orthorhombic Ag3AsS4 (Pmn21) was studied in r2SCAN+rVV10, where its mean atomic volume equals 21.8 A^3/atom. Experiment gives it a volume of 22.33 Å³/atom (diffraction).
Within DFT-PBEsol, kyawthuite (BiSbO4) is found to have an average phonon broadening relative to frequency (PBEsol, T = 300 K) of 1.6 %, a lattice thermal conductivity along the least conductive direction at room temperature (BTE, PBEsol) of 4.88 W/m·K, a max/min anisotropy ratio of κ_lat at room temperature from Boltzmann transport calculations using the PBEsol functional of 1.76, a largest principal value of the PBEsol BTE lattice thermal conductivity tensor at room temperature of 8.59 W/m·K, a phonon mean free path at 50% cumulative lattice thermal conductivity at room temperature (BTE, PBEsol) of 24.4 nm and a PBEsol-BTE mean phonon thermal conductivity at room temperature neglecting phonon-isotope scattering of 6.40 W/m·K.
Within r2SCAN+rVV10, BaHSeI (P63mc) is found to have a density of 4.11 g/cm³, an energy relative to competing phases of 42 meV per atom and a cohesive energy of 3.54 eV atom⁻¹.
trigonal Lu4O5S (P-3m1) was studied in rev-vdW-DF2, where its magnetic moment per atom equals 0.00 μ_B/atom.
Within r2SCAN+rVV10, with polar phonons by Feynman's polaron, KScSe2 (R-3m) is found to have a phonon-renormalized hole mass (Fröhlich polaron) of 0.753 mₑ.
Within DFT-PBEsol, NaGeBr3 (R3c) is found to have an electronic dielectric constant of 4.99, a frequency of the lowest Γ-point optical mode of 38 cm^-1, a maximum phonon frequency ω_max at Γ (with NAC) of 202 cm^-1 and an average frequency of the IR-active modes of 76 cm^-1.
Ge4Se3I2 (P-3m1) was studied in r2SCAN+D4, where its calculated band gap equals 0.68 eV.
cubic MnGaH3 (Pm-3m) was studied in r2SCAN, from the Fermi surface, where its directionally averaged Drude plasma energy equals 6.01 eV.
Within r2SCAN+rVV10, SrIrPH (P3m1) is found to have a density of 7.73 g/cm³, a cohesive energy of 4.63 eV atom⁻¹ and a N(EF) of 0.508 per eV per atom.
Within r2SCAN, of the electrons alone, at long wavelengths, orthorhombic Rb3UTaO7 (Cmcm) is found to have an optical refractive index of 1.986 and a Δn of 0.221.
Within at 0 K, the Pockels tensor, BaI2·2H2O (C2/c) is found to have a maximum clamped Pockels coefficient r^S of 0.00 pm/V, a max. n³r^S/ε (ε parallel to the field) of 0.00 pm/V and a constant-strain EO figure of merit n³r in the most favorable direction of 0.0 pm/V.
Within DFT-r2SCAN, cubic ScHfOs2 (Fm-3m) is found to have a mean atomic volume of 16.7 A^3/atom.
Within anisotropic Eliashberg theory in PBEsol, NaCu4S4 (P-3m1) is found to have a superconducting critical temperature Tc (anisotropic Migdal–Eliashberg) of 0.0 K.
Within DFT-PBEsol, tetragonal HfNi4P2 (P42/mnm) is found to have a magnetic moment per atom of 0.00 μ_B/atom.
Within DFT-PBEsol, hexagonal LaNi4Sn (P-6m2) is found to have a mean atomic volume of 15.8 A^3/atom.
Within r2SCAN+rVV10, rhombohedral RbGeCl3 (R3m) is found to have a mean atomic volume of 29.5 A^3/atom. As measured, RbGeCl3 (P21/m) has a volume of 30.86 Å³/atom (diffraction).
Within PET-OMAD, anharmonic (SCPH), static frequency at 300 K (on a structure that the potential relaxed and DFT didn't), rhombohedral ordered CsK0.5Na1.5As (R-3m) (temperature: 300) is found to have a lowest static optical phonon frequency at Γ (SCPH, ML potential, 300 K) of 27 cm^-1.
Within DFT-r2SCAN, L12 YPd3 (Pm-3m) is found to have a bulk modulus of 138 GPa.
hexagonal LiNbN2 (P63/mmc) was studied in DFT-r2SCAN, where its largest principal effective mass of holes equals 0.99 mₑ, its hole density-of-states effective mass equals 2.87 mₑ, its splitting between the top two valence bands at the VBM equals 1.26 eV, its minimum splitting between the top two valence bands near the VBM equals 1.04 eV and its limited density-of-states mass mde for electrons equals 1.24 mₑ.
Within r2SCAN+rVV10, monoclinic P4O6 (P21/m) is found to have a density of 2.46 g/cm³, an energy relative to competing phases of 191 meV per atom and a cohesive energy of 4.75 eV atom⁻¹. In experiments on P4O6 (P21/m), the density is 2.135 g/cm³ (monoclinic) and the cohesive energy is 4393.7 kJ/mol (enthalpy of atomisation at 298.15 K).
Within G0W0 with the Wannier-Mott model (from r2SCAN), LiAl7Si2N10 (P21) (remark: estimated for the indirect exciton, with the direct one at 6.13 eV, and with the binding by the Wannier-Mott model) is found to have a calculated optical bandgap at the G0W0/BSE level of 5.96 eV.
Within DFT-r2SCAN, CaAl (Pm-3m) is found to have a mean atomic volume of 25.6 A^3/atom.
Within DFT-HSE06, trigonal GeIBr (P3m1) is found to have a calculated band gap of 2.81 eV.
Within a calculation of effective masses (r2SCAN on HSE06's structure, without spin-orbit coupling), orthorhombic Sr3SnSeS3 (Pmn21) is found to have a direction-averaged hole mass of 0.17 mₑ, an electron density-of-states effective mass of 0.71 mₑ, a smallest principal value of the conduction-band effective mass tensor of 0.11 mₑ, a heaviest principal electron mass of 19.49 mₑ, a vertical energy gap from the conduction band edge to the next band up of 0.38 eV and a hole density-of-states effective mass of 0.54 mₑ.